Volume: calculated and measured

C18H10I2N2O4 (P21/c). Calculations give 11.25 Å³/atom with rVV10, 11.15 Å³/atom with HSE06+D3(BJ) and 11.37 Å³/atom with PET-OMat-S+D3(BJ) (machine-learned potential). Experiment gives 12.44 Å³/atom (293 K, diffraction).

Y2Au (Pnma). Calculations give 25.84 Å³/atom with rev-vdW-DF2, 26.43 Å³/atom with r²SCAN and 25.43 Å³/atom with GGA-PBEsol. In the lab it is 26.05 Å³/atom (293 K, diffraction).

PdGa2Br8 (C2/m). Calculations give 30.98 Å³/atom with r²SCAN+rVV10. Measurements give 33.46 Å³/atom (diffraction).

BeBr2 (Ibam). Calculations give 28.71 Å³/atom with r²SCAN, 35.37 Å³/atom with PBE0 and 35.9 Å³/atom with GGA-PBE. In the lab it is 26.77 Å³/atom (diffraction).